Calculated properties

PBEsol predicts that NdCo2B2 (space group I4/mmm) has a lattice constant a of 3.534 Å, a lattice constant c of 9.634 Å, a density of 7.831 g/cm³, a mean distance to the nearest neighbour of 2.166 Å and a shortest distance between two atoms of 1.975 Å. Measurements on it find a = 3.592, c = 9.846 Å (body-centred tetragonal, polycrystal, XRD Rietveld refinement).

HSE06 gives tetragonal SrCa$_{2}$Au (space group P4mm) a density of states within about 0.2 eV of the Fermi level of 0.739 states/eV per atom and a mean Fermi velocity of 4.470 10⁵ m/s.

LDA predicts that CsHgAlF6 (space group P312) has a calculated widest gap near the Fermi level of 3.442 eV and a calculated gap between filled and empty levels of 3.442 eV.

PET-OMAD-S (machine-learned potential) predicts that monoclinic NbW$_{4}$Mo (space group C2/m) has a volume of 15.9 Å³/atom.

MACE-MPA-0 (machine-learned potential) gives P substituting for Se (site 2 of 4) in Hf2ZrSnSe8 (space group P2/m) (1 in 16) (remark: doubtful: it includes the strain energy of another functional's geometry) a substitution energy of 1.90 eV.

SevenNet-l3i5 (machine-learned potential) predicts that ZnS (space group Cm) has a volume of 20.3 Å³/atom. In experiments on ZnS (16-layer polytype, P63mc), the volume is 19.78 Å³/atom (diffraction).

r2SCAN gives Sn substituting for Sb (site 3 of 5) in trigonal In$_{2}$Ga$_{4}$AsSb$_{5}$ (space group P3m1) (1 out of 15) (remark: doubtful: the moment doesn't fit the electron count, so bands are partly filled on this k-mesh) a net spin moment of the cell of 0.556 μB and a largest spin moment on one atom of 0.065 μB.

HSE06 gives the (010) surface of Ba2ThCu2S5 (space group C2/m) (8.1 Å film) an electron affinity of 2.49 eV.

r²SCAN+SOC gives Pt2Pd9Cu (space group P4/mmm) a density of states within about 0.4 eV of the Fermi level of 1.383 states/eV per atom.

GLLB-SC gives Mg2Hg2TeSe3 (space group Pm) a calculated band gap of 1.32 eV.

TASK predicts that the orthorhombic InAl$_{4}$P$_{2}$As$_{3}$ (100) surface (space group Imm2) (4.0 Å thick film) has a calculated smallest direct gap of 2.715 eV.

MACE-MPA-0 (machine-learned potential) gives Cu3NiO4 (space group Fmmm) a bulk modulus of 130 GPa.

HSE06 predicts that trigonal Y$_{3}$PtPd$_{2}$Sn$_{3}$ (space group P31m) has a density of states within about 0.4 eV of the Fermi level of 0.296 states/eV per atom.

PET-MAD-S 1.6 (machine-learned potential) predicts that rhombohedral LaYBiTe (space group R3m) has a bulk modulus of 49 GPa.

r²SCAN+rVV10 gives a neutral Zn-site vacancy (site 4 of 6) in rhombohedral MgZn$_{6}$S$_{7}$ (space group R3m) (42-atom supercell, referenced to the pure elements) (remark: doubtful: it includes the strain energy of another functional's geometry) a formation energy of 4.72 eV.

r2SCAN predicts that monoclinic Ta$_{10}$CoIr (space group C2/m) has a density of states within about 0.4 eV of the Fermi level of 0.698 states/eV per atom, a spin polarisation near the Fermi level of 4.40 %, a largest spin moment on one atom of 1.454 μB and an energy of mixing from Ta5Ir and Ta5Co in the Cmmm structure of 3.011 meV/atom.

PET-OMat-S (machine-learned potential) gives the rhombohedral SrAg$_{2}$Zn (11$\bar{2}$0) surface (space group R$\bar{3}$m) (6.8 Å thick film) a surface energy of 0.62 J/m2.

HSE06 predicts that a neutral As-site vacancy (site 2 of 4) in monoclinic Ga$_{2}$AlAs$_{2}$Sb (space group Pm) (24-atom supercell, referenced to the pure elements) (remark: doubtful: it includes the strain energy of another functional's geometry) has a formation energy of 3.98 eV.

HSE06 gives tetragonal Mg$_{4}$ScSe$_{5}$ (space group I4/mmm) a calculated band gap of 0.00 eV.

r2SCAN predicts that Zn substituting for Ge (9-fold site) in monoclinic Sr$_{2}$Au$_{2}$Ge$_{3}$ (space group P2$_{1}$/m) (1 out of 12) has a density of states within about 0.4 eV of the Fermi level of 0.324 states/eV per atom.

r2SCAN predicts that Hf substituting for Zr (15-fold site) in hexagonal Zr$_{5}$Ge$_{3}$ (space group P6$_{3}$/mcm) (1 out of 20) has a density of states within about 0.4 eV of the Fermi level of 0.493 states/eV per atom.

r²SCAN+rVV10 predicts that orthorhombic ZrNiGe (space group Pnma) has a volume of 15.4 Å³/atom.

HISS gives the tetragonal Pt$_{2}$Ni$_{3}$Al$_{5}$ (110) surface (space group P4/mmm) (8.3 Å thick film) a work function of 5.00 eV.

r2SCAN gives Sr substituting for Ca in tetragonal BaCaFe$_{2}$O$_{6}$ (space group P4/mmm) (1 out of 4) a substitution energy of -0.20 eV.

PET-OMat-S (machine-learned potential) gives tetragonal TiAu$_{2}$ (space group P4/nmm) a volume of 17.5 Å³/atom. Measurements on TiAu2 (I4/mmm) find a volume of 16.74 Å³/atom (diffraction).

r2SCAN predicts that a neutral O interstitial in HfTi3C2N2 (space group R-3m) (32-atom cell) has a largest shift of a host atom of 0.329 Å.

r2SCAN predicts that orthorhombic KGaS$_{2}$ (space group Pna2$_{1}$) has a density of 2.811 g/cm³, a mean distance to the nearest neighbour of 2.478 Å, a lattice constant a of 6.394 Å, a lattice constant b of 10.07 Å, a lattice constant c of 6.345 Å and a mean distance from Ga to its 4 nearest neighbours of 2.292 Å.

LAK gives rhombohedral MnSc$_{2}$FeO$_{6}$ (space group R$\bar{3}$) (remark: not the ground state) a calculated band gap of 0.00 eV.

r2SCAN gives cubic In$_{4}$Cu$_{4}$Bi$_{3}$Sb (space group P$\bar{4}$3m) a density of 8.673 g/cm³, a mean distance to the nearest neighbour of 2.802 Å, a lattice constant a of 6.542 Å, a mean distance from Sb to its 4 nearest neighbours of 2.740 Å and a mean distance from Bi to its 4 nearest neighbours of 2.865 Å.

HISS gives neutral antisite Te on the Se sublattice (site 2 of 2) in a sheet of Mo$_{4}$S$_{5}$Se$_{2}$Te (36-site supercell) a calculated widest gap near the Fermi level of 2.089 eV and a calculated gap between filled and empty levels of 2.089 eV.

r²SCAN+rVV10 predicts that the (001) surface of ZnGeO3 (space group Pnma) (10.0 Å film) has a calculated band gap of 2.02 eV.

PBEsol predicts that the rhombohedral KPrTe$_{2}$ (11$\bar{2}$0) surface (space group R$\bar{3}$m) (4.6 Å thick film) has a mean distance to the nearest neighbour of 3.111 Å, a distance between the film's outermost nuclei of 2.526 Å and a shortest distance between two atoms of 2.992 Å.